Calculated properties

At the r²SCAN+D3(BJ) level, C2Cl6Br5SeTa in Cmc21, No. 36 shows a V/N of 29.8 A^3/atom.
According to hybrid DFT (HSE06), Ag2ZnSnS3Te in Cm, No. 8 has a V/N of 25.2 A^3/atom.
At the DFT-PBEsol level, Cu5Al6 in Immm, No. 71 shows a V/N of 13.6 A^3/atom.
At the CAM-B3LYP level, Ca2BiI in R-3m, No. 166 shows a V/N of 36.3 A^3/atom.
According to HSE06+D3, Bi2Sb4SeTe8 in Cm, No. 8 (+1.2% biaxial strain in the (001) plane) has a V/N of 32.8 A^3/atom.
At the PET-OMat-S (machine-learned potential) level, CdZn4S2Se3 in Imm2 (-2% biaxial strain in the (100) plane) shows a V/N of 22.8 A^3/atom.
According to DFT-PBEsol, PtTa2O6 in P42/mnm, No. 136 has a V/N of 11.9 A^3/atom.
At the PET-OMAD-S (machine-learned potential) level, ordered Hf0.25Zr0.25Ti0.5NbGe in Amm2, No. 38 (at 4 GPa) shows a V/N of 16.9 A^3/atom.
According to SevenNet-l3i5 (machine-learned potential), SrCrO2 in P4/mmm, No. 123 has a V/N of 14.4 A^3/atom.
At the hybrid DFT (HSE06) level, ordered Sr0.5Ca0.5O in P-3m1, No. 164 (P-3m1 order with 25% unlike pairs) shows a V/N of 15.3 A^3/atom.
At the DFT-PBEsol level, B20-type MnGe (spins up-up-down-down) shows a V/N of 12.5 A^3/atom.
At the DFT (r2SCAN) level, ordered HgGe0.5Si0.5As2 in P1, No. 1 shows a V/N of 25.2 A^3/atom.
At the OFR2 level, Cr3PtN in P-4m2 shows a V/N of 11.8 A^3/atom.
Experiment gives unstrained CuInTe2 (I-42d) a volume of 29.33 Å³/atom (diffraction). According to HISS, CuInTe2 in Pmn21 (+1.5% biaxial strain in the (001) plane) has a V/N of 30.7 A^3/atom.
At the DFT (r2SCAN) level, MnIn12 in Im-3, No. 204 (at 3 GPa) shows a V/N of 23.6 A^3/atom.
At the hybrid DFT (HSE06) level, FrRb2VTe4 in I-42m, No. 121 shows a V/N of 45.6 A^3/atom.
According to DFT-PBEsol, NiBiNO in P4/nmm, No. 129 (at 12 GPa) has a V/N of 12.0 A^3/atom.
Experimentally, unstrained Nb3Au (Pm-3n) has a volume of 17.56 Å³/atom (diffraction). At the SevenNet-l3i5 (machine-learned potential) level, A15 Nb3Au (-3.6% biaxial strain in the (001) plane) shows a V/N of 17.5 A^3/atom.
At the hybrid DFT (HSE06) level, ordered TaSb0.5As0.25P0.25 in P-3m1, No. 164 shows a V/N of 19.2 A^3/atom.
At the AM05 level, BiPSe3 in P21/m, No. 11 shows a V/N of 25.6 A^3/atom.
At the DFT (r2SCAN) level, SiCP2 in Pmn21, No. 31 shows a V/N of 14.8 A^3/atom.
According to DFT-PBEsol, V5S8 in C2/m, No. 12 (+1% biaxial strain in the (100) plane) has a V/N of 15.8 A^3/atom.
As measured, unstrained UReB3 (P63/mmc) has a volume of 11.40 Å³/atom (diffraction). At the SevenNet-l3i5 (machine-learned potential) level, UReB3 in P63/mmc, No. 194 (+2.4% biaxial strain in the (0001) plane) shows a V/N of 11.8 A^3/atom.
According to hybrid DFT (HSE06), BaCu2Si in R3m, No. 160 has a V/N of 22.1 A^3/atom.